B1 cadmium monoxide, uniaxially strained by -2.4% along [001], zero transverse strain
functional: DFT-LDA
remark: without LO-TO splitting
highest optical phonon frequency at Γ: 358 1/cm
lab value: unstrained CdO (rocksalt, Fm-3m): highest zone-centre phonon 262 cm⁻¹ (infrared measurements)

Zn<sub>5</sub>S<sub>3</sub>Te<sub>2</sub> (space group C2), under uniaxial strain of -3% in the [010] direction
functional: PET-OMat-S (machine-learned potential)
remark: without LO-TO splitting
highest optical phonon frequency at Γ: 293 1/cm

Zr<sub>3</sub>VN<sub>2</sub> (space group Amm2)
functional: PET-MAD-S 1.6 (machine-learned potential)
remark: without LO-TO splitting
highest optical phonon frequency at Γ: 548 1/cm

BeMg4Se5 (space group I-4)
functional: MACE-MPA-0 (machine-learned potential)
remark: without LO-TO splitting
highest optical phonon frequency at Γ: 439 1/cm

Ba<sub>2</sub>LaTaO<sub>6</sub> (space group R-3), under biaxial strain of -3% in the (0001) plane
functional: r²SCAN
remark: without LO-TO splitting
highest optical phonon frequency at Γ: 816 1/cm

In<sub>5</sub>GaS<sub>8</sub> (space group I-4), under uniaxial strain of +1% in the [110] direction
functional: GGA-PBEsol
remark: without LO-TO splitting
highest optical phonon frequency at Γ: 318 1/cm

Be<sub>3</sub>Zn<sub>3</sub>S<sub>5</sub>Se (space group P3m1), under biaxial strain of -2% in the (0001) plane
functional: GGA-PBEsol
remark: without LO-TO splitting
highest optical phonon frequency at Γ: 629 1/cm

PtNi (space group R-3m)
functional: MEAM (force field)
remark: without LO-TO splitting
highest optical phonon frequency at Γ: 231 1/cm

SiGe3 (space group I-42d)
functional: GGA-PBEsol
remark: without LO-TO splitting
highest optical phonon frequency at Γ: 392 1/cm

Ga<sub>4</sub>CO<sub>4</sub> (space group I-4), uniaxially strained by +1.5% along [110], zero transverse strain
functional: r²SCAN
remark: without LO-TO splitting
highest optical phonon frequency at Γ: 765 1/cm

HfCuGa2 (space group P4/mmm)
functional: GGA-PBEsol
remark: without LO-TO splitting
highest optical phonon frequency at Γ: 222 1/cm

CaSn<sub>2</sub> (space group P-3m1), under uniaxial strain of +1.5% in the [11-20] direction
functional: DFT-LDA
remark: without LO-TO splitting
highest optical phonon frequency at Γ: 162 1/cm

Ba<sub>2</sub>Zn<sub>3</sub> (space group Immm)
functional: GGA-PBEsol
remark: without LO-TO splitting
highest optical phonon frequency at Γ: 194 1/cm

Pd3In (space group Pm-3m)
functional: r²SCAN
remark: without LO-TO splitting
highest optical phonon frequency at Γ: 195 1/cm

Sc<sub>4</sub>As<sub>3</sub>S (space group Cmmm)
functional: GGA-PBEsol
remark: without LO-TO splitting
highest optical phonon frequency at Γ: 286 1/cm

Ga<sub>3</sub>As<sub>2</sub>Sb (space group P3m1)
functional: r²SCAN
remark: without LO-TO splitting
highest optical phonon frequency at Γ: 259 1/cm